| Compound | Space group | System | Method | Remark | Result | lab value |
|---|---|---|---|---|---|---|
| Ti2CoCuAl4 | R-3m | - | revTPSS | - | computed bandgap 0.00 eV | - |
| BaSr3Pb4Bi4S2 | Amm2 | on the lattice of BaSr3Ca4Bi4S2 | DFT-r2SCAN | - | mean nearest-neighbour distance 2.970 Å; average Pb-site bond length (2 nearest neighbors) 2.637 Å | - |
| Ni2In | Pnma | - | DFT-PBEsol | - | mean atomic volume 13.3 Å3/atom | Ni2In (P63/mmc): volume 13.56 Å³/atom (diffraction) |
| Al5NAs2Sb2 | R3m | - | DFT (LDA) | doubtful: it includes the strain energy of another functional's geometry | enthalpy of formation -0.26 eV atom⁻¹ | - |
| Ti5PbSi2 | I4/mcm | - | DFT-r2SCAN | - | electronic density of states near the Fermi level (within about 0.4 eV) 1.096 states/eV per atom | - |
| C5FeO5 | C2/c | under an applied pressure of 2 GPa | DFT (LDA) | doubtful | direction-averaged hole mass m_h (harmonic mean) 5.234 m₀ | - |
| WTi8 | I4/mmm | - | PET-OMat-S (machine-learned potential) | without LO-TO splitting | maximum zone-center phonon frequency (no LO-TO splitting) 236 1/cm | - |
| Ti3Cr2C2N3 | I4mm | at 12 GPa | PBEsol+SOC | - | electronic density of states near the Fermi level (within about 0.2 eV) 0.482 states/eV per atom; largest single-site spin moment (m_max) 2.187 μB; max. abs. orbital moment on a single atom 0.035 μB | - |
| Mg2ScHg | I4/mmm | - | DFT (LDA) | doubtful: it includes the strain energy of another functional's geometry | enthalpy of formation -0.29 eV atom⁻¹ | - |
| Li5PS | P4/mmm | - | MACE-MPA-0 (machine-learned potential) | - | lowest zone-center optical phonon frequency (negative if imaginary) 132.8 1/cm | - |
| SiCP2 | P21 | - | DFT (LDA) | - | electronic density of states near the Fermi level (within about 0.4 eV) 0.258 states/eV per atom | - |
| CrFe2Rh | I4/mmm | - | DFT-r2SCAN | doubtful | incompressibility 163 GPa | - |
| Nb2Ru | I4/mmm | - | DFT-r2SCAN | - | electronic density of states near the Fermi level (within about 0.2 eV) 0.839 states/eV per atom; Fermi-surface average of v_F 4.166 10⁵ m/s | - |
| Rb2CaCl2Br2 | I4/mmm | - | DFT-r2SCAN | - | incompressibility 19 GPa | - |
| CdHgZn2Te4 | Pm | Pm order with 46% unlike pairs | MACE-MPA-0+D3(BJ) (machine-learned potential) | - | mean atomic volume 31.7 Å3/atom | - |
| MgMoN2 | P63/mmc | -1.5% biaxial strain in the (0001) plane | optB88-vdW | - | direction-averaged hole mass m_h (harmonic mean) 0.466 m₀ | - |
| Cu2MnI4 | Fmm2 | - | DFT-r2SCAN | - | mean atomic volume 32.2 Å3/atom | - |
| IrBiS | P213 | -3.6% [001] uniaxial strain, lateral dimensions fixed | DFT-PBEsol | - | strain energy per atom 23.21 meV per atom; σ (uniaxial, tension positive) -11.10 GPa | - |
| NbAu | P4/mmm | +2% biaxial strain in the (001) plane | HISS | - | mean atomic volume 17.6 Å3/atom | - |
| SrEu4Mg | P4/mmm | - | MACE-MPA-0 (machine-learned potential) | - | Voigt–Reuss–Hill shear modulus 10.55 GPa; isotropic Young's modulus in the Voigt–Reuss–Hill (VRH) scheme 25.59 GPa; single-crystal elastic constant C11 31.63 GPa; single-crystal elastic constant C12 4.10 GPa; single-crystal elastic constant C13 11.90 GPa; single-crystal elastic constant C33 16.90 GPa | - |
| WRh | Pmma | - | DFT-PBEsol | - | incompressibility 322 GPa | - |
| alpha-TeVO4 | - | under biaxial strain of +1.5% in the (100) plane | HSEsol | - | net magnetization 0.17 Bohr magnetons per atom | - |
| Hf7W6O30 | P3 | - | DFT-PBEsol | - | lowest zone-center optical phonon frequency (negative if imaginary) 42.61 1/cm | - |
| Ca3SiO | Imma | [100] axis strained uniaxially by -2% | MS-B86bl | - | mean atomic volume 21.4 Å3/atom | unstrained Ca3SiO (Pnma): volume 20.98 Å³/atom (diffraction) |
| Ca2Co2CuO5 | Amm2 | under biaxial strain of +2% in the (001) plane | PET-OMat-S (machine-learned potential) | - | mean atomic volume 12.7 Å3/atom | - |
| CsRbCdFeH6 | P3m1 | - | DFT-PBEsol | without LO-TO splitting | maximum zone-center phonon frequency (no LO-TO splitting) 1679 1/cm | - |
| Ag2Rh5 | I4/mmm | - | PET-OMat-S (machine-learned potential) | - | incompressibility 171 GPa | - |
| Y3Sb2Se | Immm | - | DFT-r2SCAN | - | crystallographic density D_x 5.834 g/cm3; mean nearest-neighbour distance 3.016 Å; a-axis lattice constant 4.288 Å; unit-cell edge length b 6.084 Å; lattice constant c 12.86 Å; average Y-site bond length (6 nearest neighbors) 3.035 Å | - |
| La2GaAl2Pb | P-6m2 | - | HSEsol | - | electronic density of states near the Fermi level (within about 0.2 eV) 0.345 states/eV per atom | - |
| AlIn5P6 | P31m | - | DFT-PBEsol | - | incompressibility 70 GPa | - |
| InCu5 | P-3m1 | - | DFT-PBEsol | - | mean atomic volume 13.4 Å3/atom | - |
| Ta2WGe2 | P4/mbm | +1.5% biaxial strain in the (001) plane | WC | - | electronic density of states near the Fermi level (within about 0.2 eV) 0.574 states/eV per atom | - |